Task: estimate the Boltzmann equation in r2SCAN result for zircon-type scandium phosphate (temperature: 300).
Answer: average lattice thermal conductivity at 300 K (r2SCAN) 17.0 W/m-K, r2SCAN BTE phonon thermal conductivity κ_ph in the direction of poorest heat conduction at 300 K 14.41 W/m-K, highest-to-lowest directional ratio of lattice thermal conductivity κ_l at 300 K obtained by solving the BTE with r2SCAN force constants 1.55, average phonon linewidth-to-frequency ratio at 300 K from the Boltzmann transport equation with r2SCAN 1.09 % and proportion of κ_L due to wave-like phonon tunnelling at 300 K (Boltzmann equation, r2SCAN) 3.79 %

Task: estimate the Boltzmann equation in r2SCAN result for GeB₄O₈ (C2) (temperature: 300).
Answer: average lattice thermal conductivity at 300 K (r2SCAN) 39.6 W/m-K, r2SCAN BTE phonon thermal conductivity κ_ph in the direction of poorest heat conduction at 300 K 30.80 W/m-K, highest-to-lowest directional ratio of lattice thermal conductivity κ_l at 300 K obtained by solving the BTE with r2SCAN force constants 1.69, average phonon linewidth-to-frequency ratio at 300 K from the Boltzmann transport equation with r2SCAN 0.55 % and proportion of κ_L due to wave-like phonon tunnelling at 300 K (Boltzmann equation, r2SCAN) 0.49 %

Q: What does Boltzmann equation in r2SCAN give for 3R-AgScO₂ (temperature: 300)?
A: The average lattice thermal conductivity at 300 K (r2SCAN) is 23.9 W/m-K, the r2SCAN BTE phonon thermal conductivity κ_ph in the direction of poorest heat conduction at 300 K is 21.43 W/m-K, the highest-to-lowest directional ratio of lattice thermal conductivity κ_l at 300 K obtained by solving the BTE with r2SCAN force constants is 1.35, the average phonon linewidth-to-frequency ratio at 300 K from the Boltzmann transport equation with r2SCAN is 3.62 % and the proportion of κ_L due to wave-like phonon tunnelling at 300 K (Boltzmann equation, r2SCAN) is 0.75 %.

Task: estimate the Boltzmann equation in r2SCAN result for BeCP₂ (I4̄2d) (temperature: 300).
Answer: average lattice thermal conductivity at 300 K (r2SCAN) 143.0 W/m-K, r2SCAN BTE phonon thermal conductivity κ_ph in the direction of poorest heat conduction at 300 K 141.70 W/m-K, highest-to-lowest directional ratio of lattice thermal conductivity κ_l at 300 K obtained by solving the BTE with r2SCAN force constants 1.03, average phonon linewidth-to-frequency ratio at 300 K from the Boltzmann transport equation with r2SCAN 0.28 % and proportion of κ_L due to wave-like phonon tunnelling at 300 K (Boltzmann equation, r2SCAN) 0.34 %

Q: What does Boltzmann equation in r2SCAN give for half-Heusler ThPtSn (temperature: 300)?
A: The average lattice thermal conductivity at 300 K (r2SCAN) is 4.1 W/m-K, the r2SCAN BTE phonon thermal conductivity κ_ph in the direction of poorest heat conduction at 300 K is 4.10 W/m-K, the highest-to-lowest directional ratio of lattice thermal conductivity κ_l at 300 K obtained by solving the BTE with r2SCAN force constants is 1.00, the average phonon linewidth-to-frequency ratio at 300 K from the Boltzmann transport equation with r2SCAN is 1.20 % and the proportion of κ_L due to wave-like phonon tunnelling at 300 K (Boltzmann equation, r2SCAN) is 2.00 %.

Q: What does Boltzmann equation in r2SCAN give for CdGa4ON4 (R3m) (temperature: 300)?
A: The average lattice thermal conductivity at 300 K (r2SCAN) is 33.1 W/m-K, the r2SCAN BTE phonon thermal conductivity κ_ph in the direction of poorest heat conduction at 300 K is 8.83 W/m-K, the highest-to-lowest directional ratio of lattice thermal conductivity κ_l at 300 K obtained by solving the BTE with r2SCAN force constants is 5.13, the average phonon linewidth-to-frequency ratio at 300 K from the Boltzmann transport equation with r2SCAN is 0.74 % and the proportion of κ_L due to wave-like phonon tunnelling at 300 K (Boltzmann equation, r2SCAN) is 0.62 %.

Task: estimate the Boltzmann equation in r2SCAN result for ZnGa₂SnP₄ (I4̄) (temperature: 300).
Answer: average lattice thermal conductivity at 300 K (r2SCAN) 48.0 W/m-K, r2SCAN BTE phonon thermal conductivity κ_ph in the direction of poorest heat conduction at 300 K 46.76 W/m-K, highest-to-lowest directional ratio of lattice thermal conductivity κ_l at 300 K obtained by solving the BTE with r2SCAN force constants 1.04, average phonon linewidth-to-frequency ratio at 300 K from the Boltzmann transport equation with r2SCAN 0.46 % and proportion of κ_L due to wave-like phonon tunnelling at 300 K (Boltzmann equation, r2SCAN) 0.16 %

Q: What does Boltzmann equation in r2SCAN give for Cs₃AuSi₄ (Pmmn) (temperature: 300)?
A: The average lattice thermal conductivity at 300 K (r2SCAN) is 0.52 W/m-K, the r2SCAN BTE phonon thermal conductivity κ_ph in the direction of poorest heat conduction at 300 K is 0.34 W/m-K, the highest-to-lowest directional ratio of lattice thermal conductivity κ_l at 300 K obtained by solving the BTE with r2SCAN force constants is 2.15, the average phonon linewidth-to-frequency ratio at 300 K from the Boltzmann transport equation with r2SCAN is 5.22 % and the proportion of κ_L due to wave-like phonon tunnelling at 300 K (Boltzmann equation, r2SCAN) is 13.06 %.

Task: estimate the Boltzmann equation in r2SCAN result for KSi₂P₃ (C2/c) (temperature: 300).
Answer: average lattice thermal conductivity at 300 K (r2SCAN) 2.67 W/m-K, r2SCAN BTE phonon thermal conductivity κ_ph in the direction of poorest heat conduction at 300 K 0.85 W/m-K, highest-to-lowest directional ratio of lattice thermal conductivity κ_l at 300 K obtained by solving the BTE with r2SCAN force constants 4.28, average phonon linewidth-to-frequency ratio at 300 K from the Boltzmann transport equation with r2SCAN 1.51 % and proportion of κ_L due to wave-like phonon tunnelling at 300 K (Boltzmann equation, r2SCAN) 14.17 %

Task: estimate the Boltzmann equation in r2SCAN result for G-type neodymium disilicate (temperature: 300).
Answer: average lattice thermal conductivity at 300 K (r2SCAN) 1.45 W/m-K, r2SCAN BTE phonon thermal conductivity κ_ph in the direction of poorest heat conduction at 300 K 1.40 W/m-K, highest-to-lowest directional ratio of lattice thermal conductivity κ_l at 300 K obtained by solving the BTE with r2SCAN force constants 1.11, average phonon linewidth-to-frequency ratio at 300 K from the Boltzmann transport equation with r2SCAN 2.95 % and proportion of κ_L due to wave-like phonon tunnelling at 300 K (Boltzmann equation, r2SCAN) 32.21 %
Experiment gives Nd2Si2O7 (P41) a thermal conductivity of 1.2 W/(m K) (polycrystal, 295 K, steady-state thermoreflectance).

Task: estimate the Boltzmann equation in r2SCAN result for KCaVO₄ (P2₁/c) (temperature: 300).
Answer: average lattice thermal conductivity at 300 K (r2SCAN) 1.17 W/m-K, r2SCAN BTE phonon thermal conductivity κ_ph in the direction of poorest heat conduction at 300 K 0.83 W/m-K, highest-to-lowest directional ratio of lattice thermal conductivity κ_l at 300 K obtained by solving the BTE with r2SCAN force constants 1.70, average phonon linewidth-to-frequency ratio at 300 K from the Boltzmann transport equation with r2SCAN 5.40 % and proportion of κ_L due to wave-like phonon tunnelling at 300 K (Boltzmann equation, r2SCAN) 31.13 %

Q: What does Boltzmann equation in r2SCAN give for β-lutetium borate (temperature: 300)?
A: The average lattice thermal conductivity at 300 K (r2SCAN) is 8.9 W/m-K, the r2SCAN BTE phonon thermal conductivity κ_ph in the direction of poorest heat conduction at 300 K is 8.60 W/m-K, the highest-to-lowest directional ratio of lattice thermal conductivity κ_l at 300 K obtained by solving the BTE with r2SCAN force constants is 1.10, the average phonon linewidth-to-frequency ratio at 300 K from the Boltzmann transport equation with r2SCAN is 1.65 % and the proportion of κ_L due to wave-like phonon tunnelling at 300 K (Boltzmann equation, r2SCAN) is 2.54 %.

Q: What does Boltzmann equation in r2SCAN give for BeB₂CN₄ (I4̄2m) (temperature: 300)?
A: The average lattice thermal conductivity at 300 K (r2SCAN) is 519.9 W/m-K, the r2SCAN BTE phonon thermal conductivity κ_ph in the direction of poorest heat conduction at 300 K is 517.56 W/m-K, the highest-to-lowest directional ratio of lattice thermal conductivity κ_l at 300 K obtained by solving the BTE with r2SCAN force constants is 1.01, the average phonon linewidth-to-frequency ratio at 300 K from the Boltzmann transport equation with r2SCAN is 0.06 % and the proportion of κ_L due to wave-like phonon tunnelling at 300 K (Boltzmann equation, r2SCAN) is 0.09 %.

Q: What does Boltzmann equation in r2SCAN give for theta-Al2O3 (C2/m) (temperature: 300)?
A: The average lattice thermal conductivity at 300 K (r2SCAN) is 37.9 W/m-K, the r2SCAN BTE phonon thermal conductivity κ_ph in the direction of poorest heat conduction at 300 K is 28.23 W/m-K, the highest-to-lowest directional ratio of lattice thermal conductivity κ_l at 300 K obtained by solving the BTE with r2SCAN force constants is 1.76, the average phonon linewidth-to-frequency ratio at 300 K from the Boltzmann transport equation with r2SCAN is 0.71 % and the proportion of κ_L due to wave-like phonon tunnelling at 300 K (Boltzmann equation, r2SCAN) is 1.16 %.
In experiments on Al2O3 (hexagonal, R-3c), the thermal conductivity is 30 W/(m K).

Task: estimate the Boltzmann equation in r2SCAN result for Mg₂Ta₂V₂O₉ (P3̄c1) (temperature: 300) (remark: without scattering by spins).
Answer: average lattice thermal conductivity at 300 K (r2SCAN) 7.2 W/m-K, r2SCAN BTE phonon thermal conductivity κ_ph in the direction of poorest heat conduction at 300 K 7.19 W/m-K and highest-to-lowest directional ratio of lattice thermal conductivity κ_l at 300 K obtained by solving the BTE with r2SCAN force constants 1.02

Q: What does Boltzmann equation in r2SCAN give for AlGe2Si2As (P3m1) (temperature: 300)?
A: The average lattice thermal conductivity at 300 K (r2SCAN) is 93.3 W/m-K, the r2SCAN BTE phonon thermal conductivity κ_ph in the direction of poorest heat conduction at 300 K is 85.10 W/m-K, the highest-to-lowest directional ratio of lattice thermal conductivity κ_l at 300 K obtained by solving the BTE with r2SCAN force constants is 1.14, the average phonon linewidth-to-frequency ratio at 300 K from the Boltzmann transport equation with r2SCAN is 0.19 % and the proportion of κ_L due to wave-like phonon tunnelling at 300 K (Boltzmann equation, r2SCAN) is 0.18 %.

Task: estimate the Boltzmann equation in r2SCAN result for Na₂YO₂F (P3̄m1) (temperature: 300).
Answer: average lattice thermal conductivity at 300 K (r2SCAN) 6.3 W/m-K, r2SCAN BTE phonon thermal conductivity κ_ph in the direction of poorest heat conduction at 300 K 2.68 W/m-K, highest-to-lowest directional ratio of lattice thermal conductivity κ_l at 300 K obtained by solving the BTE with r2SCAN force constants 3.02, average phonon linewidth-to-frequency ratio at 300 K from the Boltzmann transport equation with r2SCAN 3.00 % and proportion of κ_L due to wave-like phonon tunnelling at 300 K (Boltzmann equation, r2SCAN) 4.00 %

Task: estimate the Boltzmann equation in r2SCAN result for Zn₂BeTe₃ (Cmc2₁) (temperature: 300).
Answer: average lattice thermal conductivity at 300 K (r2SCAN) 13.7 W/m-K, r2SCAN BTE phonon thermal conductivity κ_ph in the direction of poorest heat conduction at 300 K 13.45 W/m-K, highest-to-lowest directional ratio of lattice thermal conductivity κ_l at 300 K obtained by solving the BTE with r2SCAN force constants 1.05, average phonon linewidth-to-frequency ratio at 300 K from the Boltzmann transport equation with r2SCAN 0.65 % and proportion of κ_L due to wave-like phonon tunnelling at 300 K (Boltzmann equation, r2SCAN) 0.58 %

Task: estimate the Boltzmann equation in r2SCAN result for delafossite CuGaO2 (R-3m) (temperature: 300).
Answer: average lattice thermal conductivity at 300 K (r2SCAN) 30.5 W/m-K, r2SCAN BTE phonon thermal conductivity κ_ph in the direction of poorest heat conduction at 300 K 23.82 W/m-K, average phonon linewidth-to-frequency ratio at 300 K from the Boltzmann transport equation with r2SCAN 1.60 % and proportion of κ_L due to wave-like phonon tunnelling at 300 K (Boltzmann equation, r2SCAN) 0.00 %

Task: estimate the Boltzmann equation in r2SCAN result for KLuO2 (R-3m) (temperature: 300).
Answer: average lattice thermal conductivity at 300 K (r2SCAN) 10.1 W/m-K, r2SCAN BTE phonon thermal conductivity κ_ph in the direction of poorest heat conduction at 300 K 4.20 W/m-K, highest-to-lowest directional ratio of lattice thermal conductivity κ_l at 300 K obtained by solving the BTE with r2SCAN force constants 3.12, average phonon linewidth-to-frequency ratio at 300 K from the Boltzmann transport equation with r2SCAN 1.95 % and proportion of κ_L due to wave-like phonon tunnelling at 300 K (Boltzmann equation, r2SCAN) 1.39 %

Q: What does Boltzmann equation in r2SCAN give for La2BeO4 (P21/c) (temperature: 300)?
A: The average lattice thermal conductivity at 300 K (r2SCAN) is 2.18 W/m-K, the r2SCAN BTE phonon thermal conductivity κ_ph in the direction of poorest heat conduction at 300 K is 1.85 W/m-K, the highest-to-lowest directional ratio of lattice thermal conductivity κ_l at 300 K obtained by solving the BTE with r2SCAN force constants is 1.42, the mode-averaged phonon linewidth normalized by frequency at 300 K with the r2SCAN meta-GGA is 3.5 % and the proportion of κ_L due to wave-like phonon tunnelling at 300 K (Boltzmann equation, r2SCAN) is 25.00 %.

Task: estimate the Boltzmann equation in r2SCAN result for KY₂AgO₄ (P3̄m1) (temperature: 300).
Answer: average lattice thermal conductivity at 300 K (r2SCAN) 8.3 W/m-K, r2SCAN BTE phonon thermal conductivity κ_ph in the direction of poorest heat conduction at 300 K 4.88 W/m-K, highest-to-lowest directional ratio of lattice thermal conductivity κ_l at 300 K obtained by solving the BTE with r2SCAN force constants 2.04, average phonon linewidth-to-frequency ratio at 300 K from the Boltzmann transport equation with r2SCAN 2.11 % and proportion of κ_L due to wave-like phonon tunnelling at 300 K (Boltzmann equation, r2SCAN) 2.01 %

Q: What does Boltzmann equation in r2SCAN give for lithium beryllium silicate (I4̄) (temperature: 300)?
A: The average lattice thermal conductivity at 300 K (r2SCAN) is 29.6 W/m-K, the r2SCAN BTE phonon thermal conductivity κ_ph in the direction of poorest heat conduction at 300 K is 27.99 W/m-K, the highest-to-lowest directional ratio of lattice thermal conductivity κ_l at 300 K obtained by solving the BTE with r2SCAN force constants is 1.18, the average phonon linewidth-to-frequency ratio at 300 K from the Boltzmann transport equation with r2SCAN is 0.66 % and the proportion of κ_L due to wave-like phonon tunnelling at 300 K (Boltzmann equation, r2SCAN) is 0.99 %.

Q: What does Boltzmann equation in r2SCAN give for Be7SiN6 (P-4m2) (temperature: 300)?
A: The average lattice thermal conductivity at 300 K (r2SCAN) is 28.5 W/m-K, the r2SCAN BTE phonon thermal conductivity κ_ph in the direction of poorest heat conduction at 300 K is 12.71 W/m-K, the highest-to-lowest directional ratio of lattice thermal conductivity κ_l at 300 K obtained by solving the BTE with r2SCAN force constants is 2.86, the average phonon linewidth-to-frequency ratio at 300 K from the Boltzmann transport equation with r2SCAN is 0.95 % and the proportion of κ_L due to wave-like phonon tunnelling at 300 K (Boltzmann equation, r2SCAN) is 3.10 %.

Task: estimate the Boltzmann equation in r2SCAN result for MgPtTeO₆ (P4₂nm) (temperature: 300).
Answer: average lattice thermal conductivity at 300 K (r2SCAN) 28.8 W/m-K, r2SCAN BTE phonon thermal conductivity κ_ph in the direction of poorest heat conduction at 300 K 25.75 W/m-K, highest-to-lowest directional ratio of lattice thermal conductivity κ_l at 300 K obtained by solving the BTE with r2SCAN force constants 1.36, average phonon linewidth-to-frequency ratio at 300 K from the Boltzmann transport equation with r2SCAN 0.66 % and proportion of κ_L due to wave-like phonon tunnelling at 300 K (Boltzmann equation, r2SCAN) 0.95 %

Q: What does Boltzmann equation in r2SCAN give for zircon-type yttrium orthovanadate (temperature: 300)?
A: The average lattice thermal conductivity at 300 K (r2SCAN) is 9.2 W/m-K, the r2SCAN BTE phonon thermal conductivity κ_ph in the direction of poorest heat conduction at 300 K is 8.10 W/m-K, the highest-to-lowest directional ratio of lattice thermal conductivity κ_l at 300 K obtained by solving the BTE with r2SCAN force constants is 1.42, the average phonon linewidth-to-frequency ratio at 300 K from the Boltzmann transport equation with r2SCAN is 1.89 % and the proportion of κ_L due to wave-like phonon tunnelling at 300 K (Boltzmann equation, r2SCAN) is 4.91 %.
Measurements on YVO4 (I41/amd) find a thermal conductivity of 7 W/(m K) (single crystal, along a, undoped, approximate literature average).

Task: estimate the Boltzmann equation in r2SCAN result for Mg₇Zn₃F₂₀ (Pmn2₁) (temperature: 300).
Answer: average lattice thermal conductivity at 300 K (r2SCAN) 9.1 W/m-K and average phonon linewidth-to-frequency ratio at 300 K from the Boltzmann transport equation with r2SCAN 1.90 %

Task: estimate the Boltzmann equation in r2SCAN result for BeV4Se7S (R3m) (temperature: 300) (remark: without scattering by spins).
Answer: average lattice thermal conductivity at 300 K (r2SCAN) 9.9 W/m-K, r2SCAN BTE phonon thermal conductivity κ_ph in the direction of poorest heat conduction at 300 K 9.82 W/m-K and highest-to-lowest directional ratio of lattice thermal conductivity κ_l at 300 K obtained by solving the BTE with r2SCAN force constants 1.02

Task: estimate the Boltzmann equation in r2SCAN result for Mg₂RuO₄ (Fd3̄m) (temperature: 300).
Answer: average lattice thermal conductivity at 300 K (r2SCAN) 9.8 W/m-K, r2SCAN BTE phonon thermal conductivity κ_ph in the direction of poorest heat conduction at 300 K 9.84 W/m-K, highest-to-lowest directional ratio of lattice thermal conductivity κ_l at 300 K obtained by solving the BTE with r2SCAN force constants 1.00, average phonon linewidth-to-frequency ratio at 300 K from the Boltzmann transport equation with r2SCAN 2.44 % and proportion of κ_L due to wave-like phonon tunnelling at 300 K (Boltzmann equation, r2SCAN) 10.86 %

Task: estimate the Boltzmann equation in r2SCAN result for La₂Pt₂O₇ (Fd3̄m) (temperature: 300).
Answer: average lattice thermal conductivity at 300 K (r2SCAN) 12.4 W/m-K, r2SCAN BTE phonon thermal conductivity κ_ph in the direction of poorest heat conduction at 300 K 12.39 W/m-K, highest-to-lowest directional ratio of lattice thermal conductivity κ_l at 300 K obtained by solving the BTE with r2SCAN force constants 1.00, average phonon linewidth-to-frequency ratio at 300 K from the Boltzmann transport equation with r2SCAN 1.60 % and proportion of κ_L due to wave-like phonon tunnelling at 300 K (Boltzmann equation, r2SCAN) 3.00 %

Task: estimate the Boltzmann equation in r2SCAN result for BeSnP₂ (P4̄m2) (temperature: 300).
Answer: average lattice thermal conductivity at 300 K (r2SCAN) 44.1 W/m-K, r2SCAN BTE phonon thermal conductivity κ_ph in the direction of poorest heat conduction at 300 K 29.75 W/m-K, highest-to-lowest directional ratio of lattice thermal conductivity κ_l at 300 K obtained by solving the BTE with r2SCAN force constants 1.72, average phonon linewidth-to-frequency ratio at 300 K from the Boltzmann transport equation with r2SCAN 0.41 % and proportion of κ_L due to wave-like phonon tunnelling at 300 K (Boltzmann equation, r2SCAN) 0.07 %

Q: What does Boltzmann equation in r2SCAN give for ReOs₂GaGe₄ (Pnn2) (temperature: 300)?
A: The average lattice thermal conductivity at 300 K (r2SCAN) is 2.1 W/m-K, the r2SCAN BTE phonon thermal conductivity κ_ph in the direction of poorest heat conduction at 300 K is 1.64 W/m-K, the highest-to-lowest directional ratio of lattice thermal conductivity κ_l at 300 K obtained by solving the BTE with r2SCAN force constants is 1.50, the mode-averaged phonon linewidth normalized by frequency at 300 K with the r2SCAN meta-GGA is 2.1 % and the proportion of κ_L due to wave-like phonon tunnelling at 300 K (Boltzmann equation, r2SCAN) is 22.53 %.